First-principles data

compound; symmetry; case; observed; functional; remark; V/N [A^3/atom]
tetragonal Ru₂Zr₂La; I4/mmm; -; -; PBEsol; -; 22
tetragonal Ru₅Co₄; I4/mmm; -; -; SevenNet-0 (machine-learned potential); -; 13
rhombohedral YSc₃Se₃S₃; R3; -; -; HSE06; -; 24
tetragonal Rh₂CrCa; P4/mmm; P = 12 GPa; -; SevenNet-l3i5 (machine-learned potential); -; 15
orthorhombic CuSi; Immm; -; -; MACE-MPA-0 (machine-learned potential); -; 14
cubic InCo₄U; F4̄3m; -; -; r2SCAN; doubtful; 14
orthorhombic PbCoGdSi₂; Aem2; P = 5 GPa; -; PET-OMat-S (machine-learned potential); -; 18
monoclinic C₈H₄N₂; P2₁/c; P = 2 GPa; C8H4N2 (P21/c) at ambient pressure: volume 11.77 Å³/atom (293 K, diffraction); r2SCAN+D3(BJ); -; 10